First-principles data

As measured, Ti3Cu4 (I4/mmm) has a volume of 13.86 Å³/atom (diffraction). intermetallic Ti₃Cu₄ (space group I4/mmm) was studied in r2SCAN, where its volume equals 13.7 Å³/atom. intermetallic Y₂Cu₃Zn (space group R3̄m) was studied in vdW-DF-cx, where its calculated band gap equals 0.00 eV. Within r2SCAN, intermetallic CsRb₂Au₃ (space group P4/mmm) is found to have a hole mass (harmonic mean over directions) of 0.190 m_e. Experimentally, unstrained LiF (Fm-3m) has a volume of 8.17 Å³/atom (diffraction). Within r2SCAN, B1 lithium fluoride ((110) in-plane biaxial strain of +1.6%) is found to have a volume of 8.1 Å³/atom. Within LAK, NaSc₂BiO₆ (sodium scandium bismuth oxide) (space group R3) is found to have a mean electron effective mass of 0.71 m_e. Within PET-OMat-S (machine-learned potential), YRuSi (yttrium ruthenium silicide) (space group P4/nmm) is found to have a lowest optical phonon at the zone centre (negative if imaginary) of 119.0 cm⁻¹. Within r2SCANh+SOC, Cs2ThPbSeS3 (space group Pm) is found to have a calculated band gap of 2.53 eV. Within BLYP, ordered Cd₀.₇₅Zn₀.₂₅Se (space group P4̄m2) is found to have a mean electron effective mass of 0.05 m_e. Au₂AsPO₈ (space group C2) was studied in PBEsol, where its hole mass (harmonic mean over directions) equals 2.260 m_e, its shear modulus (Hill average) equals 14.77 GPa, its Young's modulus (Hill average) equals 37.60 GPa, its highest zone-centre vibration of the computed cell equals 1011 cm⁻¹, its energy of mixing from AuPO4 and AuAsO4 in the C2/c structure equals 4.190 meV/atom and its Poisson's ratio (Hill average) equals 0.273. Within r2SCAN+rVV10, orthorhombic tridymite (silica) (space group C222₁) (+1% biaxial strain parallel to (001), zero out-of-plane strain) is found to have an energy relative to the unstrained cell of 0.619 meV/atom and a mean in-plane stress, positive in tension of 0.716 GPa. Ti₃Mo₃Ge₂Si (space group P6̄2m) was studied in AM05, where its volume equals 15.1 Å³/atom. Ga₂NAs (space group P3m1) ((0001) in-plane biaxial strain of +1%) was studied in r2SCAN, where its lattice constant a equals 3.620 Å, its lattice constant c equals 5.973 Å, its density equals 5.595 g/cm³, its mean distance to the nearest neighbour equals 2.099 Å, its shortest distance from As to its first shell of neighbours equals 2.342 Å and its longest distance from As to its first shell of neighbours equals 2.450 Å. LaFBr₂ (space group P6₃/mmc) was studied in HSE06+D3 (remark: without LO-TO splitting), where its highest zone-center phonon frequency equals 303 cm-1. Within HSE06, ordered ZnS₀.₄Se₀.₂Te₀.₄ (space group R3m) ([11̄00] axis strained uniaxially by +1%) is found to have a calculated band gap of 1.26 eV. Within WC, AlBN₂ (space group P3m1) is found to have a volume of 8.2 Å³/atom. intermetallic V₃Fe (space group Pm3̄n) (-2.25% biaxial strain parallel to (001), zero out-of-plane strain) was studied in HSE06, where its lowest optical phonon at the zone centre (negative if imaginary) equals 182.6 cm⁻¹. Within LDA, Al₅N₄Sb (space group I4̄m2) is found to have a formation energy of -1.21 eV/atom. TiSiC2 (space group P3m1) was studied in PBEsol+DMFT, where its largest lasting moment of a d shell in the paramagnet equals 0.065 μB and its largest instantaneous moment of a d shell equals 1.460 μB. MgSiAs₂ (magnesium silicon arsenide) (space group Cm) was studied in PBEsol, where its formation energy equals -0.23 eV/atom. HfIrCu2 (space group P4/mmm) was studied in rev-vdW-DF2, where its density of states within about 0.2 eV of the Fermi level equals 0.761 states/eV per atom and its mean Fermi velocity equals 3.463 10⁵ m/s. MgCdCu4O6 (space group Pmm2) was studied in r2SCAN (remark: doubtful: a missing or small moment may come from starting with too little spin, or none), where its density of states within about 0.4 eV of the Fermi level equals 0.317 states/eV per atom. Within HSE06, Ga₃AlN₃As (space group P3m1) ([11̄00], [112̄0] shear strain component = +1.2%) is found to have a calculated band gap of 0.00 eV. LaBr2Cl (space group Cmcm) was studied in PBEsol, where its volume equals 30.4 Å³/atom. Within HSE06, TiNbCAs (space group P-6m2) is found to have a volume of 13.5 Å³/atom. Within r2SCAN, Na2HgBr3Cl (space group Cm) is found to have a calculated band gap of 2.33 eV. Within rVV10, WMo2S2Se4 (space group Cm) (+2.4% uniaxial strain along [010]) (remark: without LO-TO splitting) is found to have a highest zone-center phonon frequency of 379 cm-1. Measurements on unstrained CuAlS2 (I-42d) find a highest zone-centre phonon of 446 cm⁻¹ (single crystal, 300 K, Raman scattering). chalcopyrite copper aluminum disulfide (space group I4̄2d) (uniaxial [001] strain of +3%, laterally clamped) was studied in r2SCAN+D3(BJ) (remark: without LO-TO splitting), where its highest zone-center phonon frequency equals 436 cm-1. ordered BiSbS₁.₅Te₁.₅ (space group R3̄m) was studied in rVV10, where its calculated band gap equals 0.00 eV. Within PET-OMat-S (machine-learned potential), intermetallic MnFeGa₂ (space group Fm3̄m) is found to have a formation energy of -0.06 eV/atom. Within HSE06+D3(BJ), Sn₃SeS₅ (space group R3) is found to have a volume of 22.3 Å³/atom. intermetallic ZrCuSn (space group P6₃/mmc) was studied in r2SCAN, where its density of states within about 0.2 eV of the Fermi level equals 0.356 states/eV per atom, its Drude plasma energy (mean over directions) equals 3.317 eV, its Drude plasma energy (in the basal plane) equals 2.252 eV, its Drude plasma energy (along c) equals 4.781 eV, its resistivity times mean free path, ρλ (mean over directions) equals 22.56 10⁻¹⁶ Ω m² and its resistivity times mean free path, ρλ (in the basal plane) equals 42.82 10⁻¹⁶ Ω m². Within rev-vdW-DF2, hexagonal molybdenum ditelluride (uniaxial [11̄00] strain of +2.25%, laterally clamped) is found to have a mean distance to the nearest neighbour of 2.742 Å, a shortest distance from Te to its first shell of neighbours of 2.742 Å and a longest distance from Te to its first shell of neighbours of 2.756 Å.